Simulation summary

1. SnGe4SiN8 in Pm, neutral H interstitial, 28-atom cell, from the pure elements: PET-OMAD-S (machine-learned potential) energy of formation -0.1 eV
2. TiZrNTe2 in R3m, sheet, 2 layers: PBE+D3(BJ) energy of cleavage 0.6 J m-2
3. Si3C in R3m, Mg substituting for Si (next to 3 C), 1 in 21: GGA-PBEsol ΔE_sub -1.0 eV
4. yttrium niobate in P2/c, #13, (001) face, t_film = 7.9 Å: PW91 calculated bandgap 3.5 eV; vs measured: bulk YNbO4 (C2/c): band gap = 4.4 eV (transmittance)
5. BeZnGe2As2P2 in C2, #5: GGA-PBEsol (remark: doubtful) me* 0.20 mₑ
6. hafnium zirconium titanium nitride Hf3Zr2TiN6 in C2/m, #12: MACE-MPA-0 (machine-learned potential) heat of formation -1.8 eV/atom
7. yttrium scandium nitride YScN2 in P4/mmm, #123, (110) face, t_film = 4.7 Å: PW91 (remark: doubtful: it includes the strain energy of another functional's geometry) surface energy γ 0.9 J m-2
8. lanthanum lutetium oxide in P3m1, #156, (11-20) face, t_film = 3.8 Å: PBE0@PBE EA 1.0 eV